DFT results

crystal	symmetry	system	experimental value	method	remark	result
scandium aluminum nitride Sc5AlN6	P2/m, monoclinic	O substitutional on N (site 3 of 4), on 1 of 12 sublattice sites	-	PBEsol	-	calculated widest band gap in the vicinity of the Fermi level 0.205 eV; calculated HOMO-LUMO energy gap ΔE_HL 0.000 eV
copper zinc tin sulfide Cu2ZnSnS4	I-42m, tetragonal	neutral Cu vacancy, periodic cell with 32 atoms	-	PW91	-	calculated widest band gap in the vicinity of the Fermi level 0.349 eV; calculated HOMO-LUMO energy gap ΔE_HL 0.000 eV
indium gallium aluminum nitride InGaAl2N4	Cm, monoclinic	neutral N on the Ga site, periodic cell with 32 atoms	-	HSE06@PBE	-	calculated widest band gap in the vicinity of the Fermi level 1.470 eV; calculated HOMO-LUMO energy gap ΔE_HL 1.470 eV
Mo4S5Se3	P3m1	-	-	GFN1-xTB (tight binding)	doubtful: it relaxed to a cell whose proportions differ from the given one's by over 8%	calculated widest band gap in the vicinity of the Fermi level 0.381 eV; calculated HOMO-LUMO energy gap ΔE_HL 0.381 eV
Na2Ag2Cl3Br	Pmm2, orthorhombic	neutral Cl on the Br site, biaxially strained by +2.4% in the (001) plane (ordered-cell indices), supercell of 32 atoms	-	PBE	-	calculated widest band gap in the vicinity of the Fermi level 2.158 eV; calculated HOMO-LUMO energy gap ΔE_HL 2.158 eV
Al7P4As3	R3m, rhombohedral	-	-	HSE03	-	calculated widest band gap in the vicinity of the Fermi level 1.888 eV; calculated HOMO-LUMO energy gap ΔE_HL 1.888 eV
copper gallium aluminum oxide Cu2GaAlO4	P-3m1, trigonal	neutral Cu on the Ga site, biaxially strained by -1.2% in the (0001) plane, cell of 32 atoms	undoped CuAl0.5Ga0.5O2 (alloy, R-3m): band gap 2.84 eV (optical absorption)	B3LYP	-	calculated widest band gap in the vicinity of the Fermi level 1.693 eV; calculated HOMO-LUMO energy gap ΔE_HL 0.981 eV; M_tot per cell 2 μB; largest on-site spin moment 0.918 μB
In4S5Se	C2	neutral S-on-Se antisite, 40-atom cell	-	HSE06	-	calculated widest band gap in the vicinity of the Fermi level 1.198 eV; calculated HOMO-LUMO energy gap ΔE_HL 1.198 eV